Calculated properties

As measured, unstrained FeAl (Pm-3m) has a band gap of 0 eV (metallic, no gap).
Q: What does LDA give for FeAl (Imma) (+3% biaxial strain in the (001) plane)?
A: The calculated band gap Eg is 0.00 eV.

Q: What does HSE06 give for Au₃Zn₂Al (No. 65)?
A: The calculated band gap Eg is 0.00 eV.

Q: What does r²SCANh give for BaAgO₂ (No. 12) (same cell size and shape as SrAgO₂)?
A: The calculated band gap Eg is 1.60 eV.

Task: estimate the SCAN0 result for MgBeGe₂P₄ (No. 82) (biaxially strained by -1% in the (110) plane).
Answer: calculated band gap Eg 2.65 eV

Task: estimate the r2SCAN result for CaCdCu₄ (No. 216).
Answer: calculated band gap Eg 0.00 eV

Q: What does HISS give for Mo₆RuCo (No. 200) (same cell size and shape as V₆RuCo)?
A: The calculated band gap Eg is 0.00 eV.

Q: What does r2SCAN give for SrIn2I4 (C2/m) (at 1 GPa)?
A: The calculated band gap Eg is 2.46 eV.

Q: What does HISS give for CaScNi₂Ga₂ (No. 164)?
A: The calculated band gap Eg is 0.00 eV.

Task: estimate the LDA result for SrAgO₂ (No. 12) (+2.4% strain along the [001] axis, no transverse cell relaxation).
Answer: calculated band gap Eg 0.66 eV

Q: What does HSEsol+SOC give for BaYPt₂ (No. 123)?
A: The calculated band gap Eg is 0.00 eV.

Q: What does r2SCAN give for MgCdSnS₃ (No. 156) (biaxially strained by +0.5% in the (112̄0) plane)?
A: The calculated band gap Eg is 0.93 eV.

Task: estimate the r2SCAN result for MnGa₂O₄ (No. 82).
Answer: calculated band gap Eg 1.13 eV

Q: What does r2SCAN give for RbNaZnO₂ (No. 12)?
A: The calculated band gap Eg is 2.14 eV.

Task: estimate the HSEsol result for CsKCd₂As₂ (No. 99) (same cell size and shape as RbKCd₂As₂).
Answer: calculated band gap Eg 0.89 eV

Task: estimate the HSE06 result for Pb2ZnSn2S5 (R-3m) (on the lattice of Pb2CdSn2S5).
Answer: calculated band gap Eg 0.43 eV

Q: What does HSE06 give for Na2SnGeCl6 (R3) (-0.5% uniaxial strain along [1-100])?
A: The calculated band gap Eg is 4.63 eV.

As measured, Si0.5Ge0.5 (alloy, amorphous) has an optical gap of 1.45 eV (film, hydrogenated a-Si,Ge:H, about 50 at.% Ge, glow discharge, Tauc plot).
Task: estimate the M06-SX result for SiGe (No. 69).
Answer: calculated band gap Eg 0.30 eV

Experiment gives unstrained GaP0.2As0.8 (alloy, F-43m) a band gap of 1.65 eV (300 K, direct, electroreflectance).
Task: estimate the DD-RSH-CAM result for Ga₅PAs₄ (No. 119) (biaxially strained by -0.8% in the (001) plane).
Answer: calculated band gap Eg 1.66 eV

Task: estimate the B3PW91 result for enargite-type Cu₃PS₄ (biaxially strained by +1.6% in the (001) plane).
Answer: calculated band gap Eg 2.58 eV

Task: estimate the HSE06 result for FePtNi₄ (No. 10).
Answer: calculated band gap Eg 0.00 eV

Task: estimate the rVV10+SOC result for Ni₅Au (No. 123).
Answer: calculated band gap Eg 0.00 eV

Task: estimate the HSE06 result for Ta₃W (No. 225) (same cell size and shape as V₃W).
Answer: calculated band gap Eg 0.00 eV

As measured, unstrained FeSe2 (Pnnm) has a band gap of 0.9 eV.
Q: What does LDA give for orthorhombic FeSe₂ (biaxially strained by +1% in the (010) plane)?
A: The calculated band gap Eg is 0.20 eV.

Task: estimate the LDA result for SnSi₂Ge₂ (No. 8).
Answer: calculated band gap Eg 0.17 eV